Q: What does DFT (PBE) give for Al5 As1 Ga1 P1 Sb4 (Pm, no. 6) (+1.5% biaxial strain parallel to (100))?
A: The longest distance from Al to its first shell of neighbours is 2.741 Å and the strain normal to the (100) plane is -0.916 %.

Task: estimate the DFT (PBE) result for Ru2PtNiGe4 (Pm) (-0.8% biaxial strain in the (001) plane).
Answer: volume 15.0 Å³ per atom

Q: What does PET-OMat-S (machine-learned potential) give for cubic SrRuO3 (Pm-3m) (at 3 GPa) (remark: not the ground state)?
A: The volume is 12.3 Å³ per atom.
In experiments on SrRuO3 (Pnma) at ambient pressure, the volume is 12.08 Å³/atom (diffraction).

Task: estimate the DFT-LDA result for Al3 As5 In3 P1 (P3m1, no. 156) (+3% biaxial strain parallel to (0001)) (remark: doubtful).
Answer: energy relative to the unstrained cell 18.52 meV/atom